β-molybdenum disilicide [P6222], vanadium substitutional on Si, 1 in 18; r2SCAN; a-axis length 4.608 angstrom; c lattice constant 6.572 angstrom; doped-site bond distance d_avg, averaged over the 10 nearest neighbours 2.633 angstrom; relative change in volume per atom 0.993 %
monoclinic SbSc4Se2Te [P2/m]; BLYP (remark: doubtful: it includes the strain energy of another functional's geometry); enthalpy of formation -1.29 eV per atom
Zn7Al [I4/mmm]; PET-MAD-S 1.6 (machine-learned potential) (remark: without LO-TO splitting); highest-frequency Γ mode without LO–TO splitting 237 cm-1
monoclinic Cu5Rh [C2/m], (010) surface plane, 7.3 Å film; HSE06; computed bandgap energy 0.00 eV
orthorhombic Fe4Ni5 [Immm]; r2SCAN; enthalpy of formation -0.02 eV per atom
orthorhombic AuInLa3Mg2Pt2 [Amm2], neutral antisite Mg on the In sublattice, 36-atom cell; r2SCAN+SOC; N(E) within ~0.4 eV of E_F 0.665 states/eV per atom
orthorhombic La5Mg6Sr [Immm], (001) surface plane, 8.4 Å film; PET-MAD-S 1.6 (machine-learned potential); surface energy 0.82 J m⁻²
monoclinic Cu4K2Se9Y4 [C2/m], neutral Se vacancy (site 2 of 5), 38-atom cell; r2SCAN (remark: doubtful: the result may have an error that comes from the set-up or the analysis); avg. 1NN radial relaxation around the defect (+ outward, − inward) -0.837 angstrom
Bi3Te2S [P-3m1]; HISS+SOC; computed widest gap in the density of states around E_F 0.376 eV; computed gap between the highest occupied and lowest unoccupied levels 0.376 eV
BaW4O12 [Im-3m], Mo substituting for W, 1 in 8; rev-vdW-DF2 (remark: doubtful: it includes the strain energy of another functional's geometry); substitution energy E_sub 0.61 eV
PbGeI4 [C2/m]; HSE06; effective mass of electrons 0.33 m₀
trigonal CdTe8Zn7 [P3m1], In substitutional on Zn (site 5 of 7), 1 in 21; DSH (remark: doubtful); total spin moment m_s of the cell 1 μ_B
tetragonal Cr7V [I4/mmm], (100) surface plane, 6.0 Å film; vdW-DF2; N(E) within ~0.2 eV of E_F 1.276 states/eV per atom
cubic cerium nitride [Fm-3m]; WC; N(E) within ~0.4 eV of E_F 1.876 states/eV per atom
L12 Rh3Ti, Zn substitutional on Rh, 1 in 24; PBEsol; substitution energy E_sub -0.04 eV
rhombohedral Nb3Pt2Ti3 [R32]; PBEsol; enthalpy of formation -0.60 eV per atom
BaSr2SnO [P4/mmm]; AM05; G_Hill 34.26 GPa; Hill Young's modulus E_H 81.85 GPa; maximum zone-centre phonon frequency ω_max of the modelled cell 242.6 cm-1; mixing enthalpy with respect to Pm-3m Ba3SnO and Pm-3m Sr3SnO 21.81 meV atom⁻¹; Poisson's ratio (Voigt–Reuss–Hill average) 0.195; longitudinal acoustic velocity (polycrystalline average) 4.173 km/s
rhombohedral B2NP [R3m]; r2SCAN; a-axis length 2.915 angstrom; c lattice constant 28.54 angstrom
orthorhombic gallium [Cmcm], (010) surface plane, 16.0 Å film; HSE06; computed bandgap energy 0.00 eV [observed: bulk Ga (Cmce): band gap 0 eV (a metal, no gap)]
trigonal Al3As4B3Sb2 [P3m1]; PBEsol; a-axis length 3.768 angstrom; c lattice constant 19.25 angstrom
YCo2In [Pmma], Ag substituting for In, 1 in 8; HSE06; N(E) within ~0.4 eV of E_F 0.315 states/eV per atom; spin polarisation of the electronic states near the Fermi level 24.28 %; largest single-site spin moment (m_max) 2.154 μ_B
orthorhombic Ga2GeMgN4 [Pmm2]; PBEsol; average volume per atom 11.6 A^3/atom
GaIn5P3Sb3 [Pmm2]; PBEsol; K_0 54 GPa
rhombohedral Cu4Pd3 [R-3], Zn substitutional on Cu (next to 8 Cu), 1 in 16; PBEsol (remark: doubtful); N(E) within ~0.4 eV of E_F 0.492 states/eV per atom
ScPdSi [P-6m2], (11-20) surface, 4.2 Å film; HSE06 (remark: doubtful: it includes the strain energy of another functional's geometry); surface energy 1.72 J m⁻²
orthorhombic CdCuMg3Si2Zn2 [Amm2]; PET-MAD-S 1.6 (machine-learned potential); average volume per atom 17.1 A^3/atom
Tl5InS4 [C2/m], sheet, 1 layer; r2SCAN+rVV10; E_vac − E_CBM 3.80 eV
CuZn2GaTe4 [I-42m], As substituting for Te, 1 in 20; r2SCAN; a-axis length 6.046 angstrom; c lattice constant 12.06 angstrom; doped-site bond distance d_avg, averaged over the 4 nearest neighbours 2.398 angstrom; relative change in volume per atom -1.327 %
cubic Ba2P [Fd-3m], (001) surface plane, 13.1 Å film; WC (remark: doubtful: it includes the strain energy of another functional's geometry); surface energy 0.46 J m⁻²
rhombohedral Ge2SiSr3Zn3 [R32]; HSE06; average volume per atom 24.9 A^3/atom
monoclinic CGa2Mn2Sc2 [C2/m], (010) surface plane, 6.6 Å film; HSE06; computed bandgap energy 0.00 eV
orthorhombic BaHf2O6Pb [Amm2], neutral O vacancy (2-fold site), 30-atom cell, from the pure elements; PBEsol; E_f 5.17 eV